C54 TiGe₂ [Fddd] | r2SCAN+D3(BJ)-ATM | average volume per atom: 15.6 Å3/atom [lab value: volume = 15.97 Å³/atom (diffraction)]
W2SSe3 [C2/m] | DFT (LDA) | m_h* (harmonic average over directions): 0.855 mₑ
monoclinic GeSi₂N₄ [Pm] | hybrid DFT (HSE06) | computed widest band gap in the vicinity of the Fermi level: 4.938 eV | computed E_LUMO − E_HOMO: 4.938 eV
B1 PbTe, As_Te, 1 in 16 | HSEsol | computed widest band gap in the vicinity of the Fermi level: 0.972 eV | computed E_LUMO − E_HOMO: 0.000 eV [lab value: undoped PbTe (rock salt, Fm-3m): band gap = 0.19 eV (4 K, earlier experiment)]
tetragonal ordered Sc₀.₆In₀.₂Al₀.₂N [I4mm], (1 1 0)-oriented surface, 8.9 Å film | DFT (PBE) | electron affinity (EA): 3.01 eV
orthorhombic HfSrO₃ [Pnma], (1 0 0)-oriented surface, 11.6 Å film | DFT (r2SCAN) | electron affinity (EA): 1.83 eV
orthorhombic TaHf₂C₃ [Immm], (0 0 1)-oriented surface, 14.5 Å film | DFT (r2SCAN) | mean density of states in a window of roughly ±0.2 eV centred on E_F: 0.298 states/eV per atom
orthorhombic CSi₁₁ [Pmm2] | PET-MAD-S 1.6 (machine-learned potential) | average volume per atom: 18.2 Å3/atom